LaY [P-6m2] by DFT (PBEsol) -> volume 32.8 Å³ per atom
CdGa₄O₈Zn [F-43m], at 5 GPa by GFN1-xTB (tight binding) -> volume 11.3 Å³ per atom
L10 FePt by DFT (PBE) -> volume 14.1 Å³ per atom [lab value: volume 13.80 Å³/atom (diffraction)]
KLi2PS4 [I-42m] by MACE-MPA-0 (machine-learned potential) -> volume 21.9 Å³ per atom
F₂HfTe [P4/mmm] by RPBE -> volume 24.8 Å³ per atom
BaHf₂O₆Sr [Amm2], +1% biaxial strain in the (001) plane by DFT-LDA -> volume 13.9 Å³ per atom
antiperovskite InLu₃N by DFT (PBE) -> volume 20.5 Å³ per atom [lab value: volume 20.39 Å³/atom (diffraction)]
FeNi4 [C2/m], -0.8% uniaxial strain along [100] by EAM (force field) -> volume 10.6 Å³ per atom
HfN₄Si₂ [P2₁/m] by GFN1-xTB (tight binding) -> volume 12.8 Å³ per atom
Al₅Cu₆ [C2/c], +1% biaxial strain in the (001) plane by EAM (force field) -> volume 14.5 Å³ per atom
HfZr3O8 [P-4m2] by MACE-MPA-0 (machine-learned potential) -> volume 11.6 Å³ per atom
ordered NiSi₀.₂₅Ge₀.₇₅ [Pm], +3% biaxial strain in the (010) plane by MACE-MPA-0 (machine-learned potential) -> volume 13.4 Å³ per atom